First-principles data

Compound; Symmetry; System; Functional; Result; experiment
SnP2S6; R3; -; r²SCAN; r2SCAN-calculated ε_inf 6.22; electronic permittivity 6.645 (single crystal, in the basal plane, constant term A)
trigonal Be₁₀O₇N₂; P3m1; -; r²SCAN; volume 7 Å^3/atom; -
tetragonal SrO₂; I4/mmm; -; r2SCAN+rVV10; "calculated density 4.83 g/cm3; formation energy ΔE_cp relative to the most competing phases -113 meV/atom; energy of cohesion 4.71 eV/atom"; density 4.71 g/cm³ (tetragonal, X-ray density)
rhombohedral Hf₂ZrB₂C₂; R3̄m; spin-orbit: if heavy; the Boltzmann equation for a metal (r2SCAN, scaled by Ziman's formula, with PBEsol's spin-orbit correction); r2SCAN Ziman electron-phonon resistivity at 77 K, SOC-corrected where applicable 0.97 μΩ·cm; -
Cs6ZnTl6Ge6; Pa-3; -; r²SCAN; ΔE_f -0.1 eV/atom; -
cubic NiPd₃Cu₄; Im3̄m; -; r²SCAN; volume 13 Å^3/atom; -
Zn4TeO7; F-43m; -; r²SCAN; ΔE_f -1.4 eV/atom; -
Tm6BiO12; R-3; (21-31) surface; r²SCAN; specific surface energy 1.0 J/m²; -
rhombohedral Mg₇Sn₂Sb₂; R3̄m; temperature: 300, bands: hse06, carriers: electrons, doping: 19; strained cells' levels (r2SCAN, without spin-orbit coupling); deformation potential constant E_1 for electrons 2.8 eV; -
tetragonal NaTlO₂; I4̄2d; -; r2SCAN+rVV10; "calculated density 6.99 g/cm3; formation energy ΔE_cp relative to the most competing phases 143 meV/atom; energy of cohesion 3.42 eV/atom"; -
tetragonal Mg₃GaAlTe₄; I4̄m2; -; r2SCAN+rVV10; magnetic moment 0.0 Bohr magnetons per atom; -
rhombohedral MgTe; R3m; -; HSE06+D3; ΔE_f -1.0 eV/atom; MgTe (wurtzite, P63mc): formation enthalpy -209.3 kJ/mol (298 K)